DFT results

PBE+D3(BJ) predicts that Zn3CdSe4 (I-42m) has a bulk modulus of 30 GPa. MACE-MPA-0 (machine-learned potential) predicts that a MoMn(010) slab (No. 65) (thickness t = 12.7 Å) has a surface energy of 2.58 J/m2. GGA-PBE predicts that a neutral Va_Se center (site 2 of 4) in WMo2VSe8 (No. 187) (pure-element reservoirs, 36-atom supercell) (remark: doubtful: it includes the strain energy of another functional's geometry) has a formation energy of 1.21 eV. GGA-PBEsol predicts that a CoTe2(010) slab (No. 58) (thickness t = 9.3 Å) has a surface energy of 0.55 J/m2. Experimentally, NaCl (Fm-3m) has a volume of 22.19 Å³/atom (diffraction). vdW-DF-cx predicts that rock-salt NaCl has a volume of 22.9 Å³/atom. r²SCAN predicts that a neutral Vac_Ga center in CuAu-ordered Ga2PAs (pure-element reservoirs, 32-atom supercell) has a formation energy of 4.33 eV. GGA-PBE gives a Hg_Ga center (next to 6 Ga, 2 Hf and 4 Ti) in HfTiGa4 (No. 119) (substituted fraction x = 1/16) (remark: doubtful: it includes the strain energy of another functional's geometry) a substitution energy of 0.80 eV. GGA-PBEsol predicts that an orthorhombic MoGe2(100) slab (thickness t = 6.3 Å) has a work function of 4.79 eV. PBE+D3(BJ) gives ReMoS2Te2 (No. 156) a lattice constant a of 3.284 Å and a lattice constant c of 12.86 Å. r2SCAN+rVV10 predicts that a sheet of WSSe (Cm) (1 layer) has an electron affinity of 3.74 eV. GGA-PBEsol predicts that a neutral N_i center in HfZrN2 (No. 187) (supercell size: 36 atoms) has a density of states within about 0.4 eV of the Fermi level of 0.238 states/eV per atom. GGA-PBE predicts that a MgCd2Zn3O6(10-10) slab (No. 157) (thickness t = 10.2 Å) has a computed smallest direct gap of 1.125 eV. Experiment gives SnO2 (P42/mnm) a formation enthalpy of -579 kJ/mol (298 K). DFT-LDA predicts that pyrite-type SnO2 (remark: doubtful: it includes the strain energy of another functional's geometry) has a formation energy of -2.04 eV/atom. MACE-MPA-0 (machine-learned potential) predicts that ScInGaN3 (Cm) has a shear modulus (Hill average) of 50.32 GPa, a Young's modulus (Hill average) of 132.9 GPa and a highest zone-centre vibration of the computed cell of 617.9 cm⁻¹. rigid-ion Morse (force field) predicts that SiGeO4 (No. 216) has a volume of 18.9 Å³/atom. r2SCAN+rVV10 gives Si substituting for N in YN (P63/mmc) (1 in 24) (remark: doubtful: it includes the strain energy of another functional's geometry) a substitution energy of 6.09 eV.